SrSn2As2 (R-3m) was studied in DFT (PBEsol), where its volume equals 27.1 Å³ per atom. When it is measured, the volume is 27.27 Å³/atom (diffraction). Within DFT (PBEsol), hexagonal Na3Bi (P63/mmc) (remark: without LO-TO splitting) is found to have a highest optical phonon frequency at Γ of 185 1/cm. Within revPBE+D3(BJ), Ga1 In3 Se2 Te2 (P3m1) (remark: doubtful: it includes the strain energy of another functional's geometry) is found to have a formation energy per atom of -0.34 eV/atom. Al2 O2 Se1 (I4/mmm) was studied in DFT (PBEsol), where its formation energy per atom equals -1.92 eV/atom. N2 Sc1 Y1 (C2/m) was studied in DFT (PBE), where its crystallographic density D_x equals 5.098 g/cc, its average nearest-neighbor distance equals 2.304 angstrom, its unit cell dimension a equals 11.06 angstrom, its unit-cell edge length b equals 3.339 angstrom, its length of lattice vector c equals 5.799 angstrom and its conventional-cell β equals 100.1 deg. Within MACE-MPA-0 (machine-learned potential), Hf1 O8 Zr3 (P-4m2) (+1.5% biaxial strain parallel to (001)) is found to have a ΔE vs. the undeformed cell of 8.293 meV atom⁻¹ and an average in-plane stress (σ_xx + σ_yy)/2 (tensile > 0) of 7.472 GPa. Within GFN1-xTB (tight binding), alpha-Ga2O3 (-2% [0001] uniaxial strain) is found to have a volume of 10.3 Å³ per atom. When unstrained Ga2O3 (C2/m) is measured, the volume is 10.44 Å³/atom (273 K, diffraction). tetragonal BiOCl (P4/nmm) (under 8 GPa pressure) was studied in PET-OMat-S+D3(BJ) (machine-learned potential) (remark: without LO-TO splitting), where its highest optical phonon frequency at Γ equals 506 1/cm. Bi1 Ge1 In1 Te4 (I-4m2) was studied in DFT (PBE) (remark: doubtful), where its electronic density of states near the Fermi level (within about 0.2 eV) equals 0.411 states/eV per atom. Within DFT (PBE), HfO2 (Pca21) (-1.2% biaxial strain in the (001) plane) is found to have a volume of 11.2 Å³ per atom. In experiments on unstrained HfO2 (P21/c), the volume is 11.53 Å³/atom (diffraction). Within PET-OMat-S (machine-learned potential), cubic KCaF3 is found to have a Hill-averaged shear modulus G_H of 25.18 GPa, a Young's modulus (Voigt–Reuss–Hill average) of 64.33 GPa, a second-order elastic constant C11 of 105.4 GPa, a second-order elastic constant C12 of 19.53 GPa, a second-order elastic constant C44 of 17.35 GPa and a Hill-averaged Poisson ratio of 0.277. Bi2 S1 Sb2 Se3 Te2 (Cm) was studied in PET-OMAD-S+D3(BJ) (machine-learned potential), where its bulk modulus K equals 46 GPa. Within MACE-MPA-0 (machine-learned potential), Mo1 O6 W1 (Imma) (under 6 GPa pressure) is found to have a volume of 14.0 Å³ per atom. Within GFN1-xTB (tight binding), Se3 Zr1 (P21/m) is found to have a volume of 22.0 Å³ per atom. Measurements on it find a volume of 23.74 Å³/atom (diffraction). Within PET-OMAD-S (machine-learned potential), Ca1 Ga1 H1 Sn1 (P3m1) (remark: without LO-TO splitting) is found to have a highest optical phonon frequency at Γ of 1252 1/cm. Within PBE+D3(BJ), Ge1 Te1 Zr1 (P4/nmm) (ε = +2.4% along [001], all other strain components zero) (remark: without LO-TO splitting) is found to have a highest optical phonon frequency at Γ of 233 1/cm. Within DFT (PBE), wurtzite InAs (+3% biaxial strain parallel to (0001)) is found to have a strain component in the direction normal to (0001) of -1.509 %. Within DFT (LDA), Ge1 O6 Si2 (C222) (-1% [001] uniaxial strain) is found to have a ΔE vs. the undeformed cell of 0.366 meV atom⁻¹ and a uniaxial stress (+ tensile, − compressive) of -0.739 GPa. Ba2 Si6 Sr1 (P-3m1) (+0.75% biaxial strain parallel to (10-10)) was studied in DFT (PBEsol), where its electronic density of states near the Fermi level (within about 0.2 eV) equals 0.302 states/eV per atom, its ΔE vs. the undeformed cell equals 0.727 meV atom⁻¹ and its average in-plane stress (σ_xx + σ_yy)/2 (tensile > 0) equals 0.712 GPa. Within PET-OMAD-S (machine-learned potential), Nb1 O6 Pb2 Sc1 (Amm2) (+2% biaxial strain parallel to (100)) is found to have a volume of 14.1 Å³ per atom. Ge1 O8 Si1 Sn2 (P1) was studied in rigid-ion Morse (force field), where its Hill-averaged shear modulus G_H equals 112.2 GPa, its Young's modulus (Voigt–Reuss–Hill average) equals 286.0 GPa, its Γ-point frequency of the computational cell's topmost phonon branch equals 942.4 1/cm, its configurational energy (P2/m ordering taken as zero) equals 9.928 meV atom⁻¹, its Hill-averaged Poisson ratio equals 0.274 and its longitudinal acoustic velocity (polycrystalline average) equals 7.633 km s⁻¹. Within LAK, a sheet of SnSe2 is found to have an E_vac − E_VBM of 6.52 eV. Within SevenNet-0 (machine-learned potential), Au3 In1 O2 (R-3m) (remark: doubtful: it relaxed to a cell whose proportions differ from the given one's by over 8%) is found to have a second-order elastic constant C11 of 84.88 GPa, a second-order elastic constant C12 of 72.07 GPa, a second-order elastic constant C13 of 33.14 GPa, a second-order elastic constant C33 of 35.82 GPa and a second-order elastic constant C44 of -1.81 GPa. Ga3 Zr1 (I4/mmm) was studied in SCAN, where its formation energy per atom equals -0.57 eV/atom.